compound & symmetry & theory & result & measured \\
\hline
Y-Pd-Ga compound YPdGa$_{2}$ & Cmcm, orthorhombic & DFT-PBEsol & rise of the phonon-limited resistivity with temperature at 300 K 0.35 % per K & - \\
zirconium titanate (ZrTiO$_{4}$) & Pnc2, orthorhombic & DFT-r2SCAN & calculated least direct gap 3.60 eV & ZrTiO4 (alloy, Pbcn): band gap = 3.65 eV (diffuse reflectance at room temperature) \\